K₂Mg₃Ga₃ (R3m) / DFT (r2SCAN) / density of states within about 0.2 eV of the Fermi energy 0.272 states/eV per atom
Ti₃W₃Ir₂ (Pmm2), (001) biaxial strain, ε = +1.2% / DFT (r2SCAN) / longest Ti–X distance (X = first-shell neighbor) 3.121 Å / strain perpendicular to the (001) plane -0.690 %
zinc-blende boron phosphide (F4̄3m), uniaxial strain ∥ [111]: -1.5% / PBE+D3(BJ) / cell volume per atom 11 Å3/atom [experimental value: unstrained BP (F-43m): volume 11.77 Å³/atom (diffraction)]
ordered W₀.₂₅Mo₀.₇₅S₁.₇₅Te₀.₂₅ (P3m1), (0001) biaxial strain, ε = -1% / GFN1-xTB (tight binding) / cell volume per atom 17 Å3/atom